Calculations on α-lithium aluminium oxide with SCAN yield a calculated min. direct gap of 7.101 eV.
Calculations on TiAl2 [Cmmm] (+0.75% [001] uniaxial strain) with GGA-PBE yield a unit-cell parameter a of 3.926 Å, a b of 12.13 Å, a lattice constant c of 4.036 Å, a mass density of 3.518 g/cc, a ⟨d_NN⟩ of 2.730 Å and a minimum first-shell distance around Ti of 2.729 Å. In the lab, TiAl2 (Cmmm) shows a = 3.959, b = 12.094 Å (diffraction, on the paper's own axes). In the lab, unstrained TiAl2 (I41/amd) shows a density of 3.512 g/cm³ (X-ray density).
With GGA-PBEsol, we obtain for AuGaSeTe [R3m] (-0.5% biaxial strain in the (0001) plane) a D(E) averaged from about 0.2 eV below to about 0.2 eV above E_F of 0.190 states/eV per atom, an average electron speed at the Fermi level of 4.219 10⁵ m/s, an E_strain of 0.588 meV per atom and a mean in-plane stress σ_∥ (positive = tensile) of -0.662 GPa.
Calculations on a freestanding sheet of GaSBr with HSE yield an E_vac − E_CBM of 4.49 eV.
With r²SCAN, we obtain for ordered Cd0.5Zn0.5O [P3m1] (remark: doubtful: it includes the strain energy of another functional's geometry) a formation enthalpy of -1.36 eV per atom.
With PBE+D3(BJ), we obtain for HfPt3Te8 [C2/m] a volume of 25.9 A^3/atom.
With GW (G₀W₀@PBE), we obtain for ZrSe2 (zirconium(IV) selenide) [P4_2/nmc] a calculated min. direct gap of 0.962 eV. When ZrSe2 (P-3m1) is measured, the smallest direct gap is 1.61 eV.
Calculations on Ti2CoNiGe2 [Pmn2_1] with PET-OMat-S (machine-learned potential) yield a compression modulus of 155 GPa.
With SevenNet-0 (machine-learned potential), we obtain for LaH2F [P6/mmm] (-0.8% [11-20] uniaxial strain) a volume of 17.6 A^3/atom.
With PW91, we obtain for AuBiTe2 [P3m1] a D(E) averaged from about 0.2 eV below to about 0.2 eV above E_F of 0.275 states/eV per atom and an average electron speed at the Fermi level of 4.067 10⁵ m/s.
With r²SCAN, we obtain for TiCoAl2 [Fm-3m] a lowest zone-center optical phonon frequency (negative if imaginary) of 163.6 cm-1.
Calculations on Mg3VO4 [Pm-3m] with revPBE yield a volume of 9.9 A^3/atom.